| crystal | symmetry | case | functional | remark | theoretical band gap E<sub>g</sub> [eV] | lab value |
|---|---|---|---|---|---|---|
| NiAu<sub>2</sub>CuIn<sub>2</sub> | P3m1, #156 | - | sX-LDA | - | 0.00 | - |
| ordered CdSe<sub>0.5</sub>Te<sub>0.5</sub> | P3m1, #156 | - | HSE06 | - | 1.04 | - |
| C<sub>8</sub>O<sub>4</sub>Te<sub>2</sub> | Pnnm, #58 | biaxially strained by +2% in the (001) plane | rVV10 | - | 0.67 | - |
| ordered Cs<sub>0.5</sub>Rb<sub>0.5</sub>LiS<sub>0.5</sub>Se<sub>0.5</sub> | Amm2, #38 | - | HSE06 | - | 2.78 | - |
| YbScRh2Te2 | P-4m2 | -0.5% biaxial strain in the (001) plane | r²SCAN | 4f levels left out | 0.00 | - |
| enargite (Cu<sub>3</sub>AsS<sub>4</sub>) | - | - | vdW-DF3-opt2 | - | 0.00 | band gap 1.28 eV (powder, diffuse reflectance absorption edge) |
| Hg<sub>6</sub>S<sub>5</sub>Se | P31m, #157 | keeping the Cd<sub>6</sub>S<sub>5</sub>Se lattice | r²SCAN | - | 0.00 | - |
| Mg<sub>2</sub>Zn<sub>4</sub>Se<sub>5</sub>Te | Cm, #8 | +2% biaxial (100) strain at constant perpendicular cell length | GW (G₀W₀@r2SCAN) | - | 2.36 | - |
| Al<sub>7</sub>NP<sub>6</sub> | R3m, #160 | keeping the Ga<sub>7</sub>NP<sub>6</sub> lattice | PBEsol | - | 0.79 | - |
| Li2CdSiS2Se2 | Fmm2 | - | HSE06 | - | 2.96 | - |
| LaRu<sub>12</sub> | I4/mmm, #139 | - | HSE06 | - | 0.00 | - |
| scheelite-type LuVO4 | I41/a | +1.6% uniaxial strain along [100] | HSE06 | - | 4.07 | unstrained LuVO4 (I41/amd): band gap 3.8 eV (single crystal) |